First-principles data

AlSb in F-43m was studied in r2SCAN+rVV10, where its calculated bandgap equals 1.44 eV. Measurements on it find a band gap of 1.6 eV. Within r²SCAN, LuHfPt2Sn2 in I-42d is found to have a magnetic moment per atom of 0.00 μ_B/atom.